{"formula": "Al2InGa3As6", "sg": "No. 157", "xc": "DFT (PBEsol)", "volume per atom [Å3/atom]": 24}
{"formula": "CdSb-type zinc monoantimonide", "case": "(001) surface plane, 12.1 Å film", "xc": "HSE06@PBE", "theoretical smallest direct gap [eV]": 1.095}
{"formula": "ScIn4GaN6", "sg": "No. 156", "xc": "DFT-LDA", "theoretical widest gap in the density of states around E_F [eV]": 0.459, "theoretical gap between the highest occupied and lowest unoccupied levels [eV]": 0.459}
{"formula": "Ti2WSi6", "sg": "No. 21", "xc": "r2SCAN meta-GGA", "density of states N(E) averaged over approximately E_F ± 0.2 eV [states/eV per atom]": 0.261}
{"formula": "A15 Nb3Bi", "xc": "r2SCAN meta-GGA", "volume per atom [Å3/atom]": 19}
{"formula": "MoReS2Te2", "sg": "No. 44", "case": "arsenic on the tellurium site (As_{Te}) (next to 2 Mo and 1 Re), 25% As", "xc": "DFT (PBE)", "density of states N(E) averaged over approximately E_F ± 0.4 eV [states/eV per atom]": 0.313}
{"formula": "yttrium monosulfide", "case": "(001) thin film, about 11 Å thick", "xc": "DFT-LDA", "electron work function [eV]": 2.7}
{"formula": "Ge2SSe", "sg": "No. 11", "case": "two-dimensional structure, 1 layer", "lab value": "bulk Ge2SSe (alloy, Pnma): band gap = 1.38 eV (polarised absorption and photoreflectance)", "xc": "HSE06@PBE", "theoretical band gap [eV]": 1.7}
{"formula": "Ta2O5", "sg": "Cmmm", "case": "N substituting for O (site 3 of 3), under +0.8% of biaxial strain in the (001) plane, 10% N", "xc": "DFT (PBE)", "total magnetization of the cell [Bohr magnetons]": 1, "largest local spin magnetic moment μ_spin [Bohr magnetons]": 0.463}
{"formula": "L12 Cu3Pt", "case": "gallium on the copper site (Ga_{Cu}), 1 in 24", "xc": "PET-OMat-S (machine-learned potential)", "substitutional energy [eV]": -1.1}
{"formula": "AuCuSb2", "sg": "No. 164", "case": "(10-10) surface plane, 14.8 Å film", "xc": "DFT (PBEsol)", "surface energy σ [J m-2]": 0.5}
{"formula": "Ge2SiC", "sg": "No. 156", "case": "aluminum on the silicon site (Al_{Si}) (next to 4 C), 1 in 8", "xc": "DFT (PBEsol)", "lattice constant a [Å]": 3.498, "unit cell dimension c [Å]": 12.08, "⟨d⟩ from the doped site to its 4 NNs [Å]": 2.135, "ΔV_atom/V_atom [%]": 0.074}
{"formula": "Cs2Pt3S2Se2", "sg": "Fmm2", "xc": "DFT (PBEsol)", "volume per atom [Å3/atom]": 27}
{"formula": "RuFeCl6", "sg": "R3", "xc": "rev-vdW-DF2", "theoretical band gap [eV]": 0.0}
{"formula": "TiSn2Se6", "case": "two-dimensional structure", "xc": "DFT (PBEsol)", "density of states N(E) averaged over approximately E_F ± 0.4 eV [states/eV per atom]": 0.261}
{"formula": "In2Al3As4P", "sg": "No. 44", "xc": "DFT (PBEsol)", "directionally averaged hole effective mass (harmonic mean) [mₑ]": 0.351, "mixing energy relative to In2Al3P5 and In2Al3As5 in the Imm2 structure [meV atom⁻¹]": 0.133}
{"formula": "CdZnTe2", "sg": "P3m1", "case": "(11-20) surface, 8.8 Å film", "xc": "PBE0@PBE", "theoretical smallest direct gap [eV]": 3.201}
{"formula": "TiNb2MoN4", "sg": "P2/m", "xc": "vdW-DF-C09", "density of states N(E) averaged over approximately E_F ± 0.4 eV [states/eV per atom]": 0.327}
{"formula": "TiMo2Si6", "sg": "No. 21", "case": "(001) surface plane, 6.5 Å film", "xc": "DFT (PBEsol)", "average nearest-neighbour interatomic distance [Å]": 2.509, "slab thickness d between the centres of the outermost atoms [Å]": 4.419, "shortest interatomic distance [Å]": 2.449}
{"formula": "SnGe", "sg": "No. 166", "case": "(0001) surface plane, 21.5 Å film, hydrogen-capped", "xc": "DFT (PBEsol)", "density of states N(E) averaged over approximately E_F ± 0.2 eV [states/eV per atom]": 0.034}
{"formula": "Mg4AsBr5", "sg": "No. 189", "xc": "r2SCAN meta-GGA", "electron band mass [mₑ]": 0.27}
{"formula": "Ga5PAs4", "sg": "No. 160", "case": "(11-20) surface plane, 4.0 Å film", "xc": "revTPSS", "ionisation energy [eV]": 5.3}
{"formula": "Ga3Se2S", "sg": "No. 8", "case": "neutral vacancy on the sulfur sublattice (V_{S}) (site 1 of 2), 36-atom cell", "xc": "PBE+D3(BJ)", "theoretical widest gap in the density of states around E_F [eV]": 0.378, "theoretical gap between the highest occupied and lowest unoccupied levels [eV]": 0.378}
{"formula": "HfSSe", "sg": "P3m1", "xc": "HSE06@PBE", "theoretical smallest direct gap [eV]": 2.531}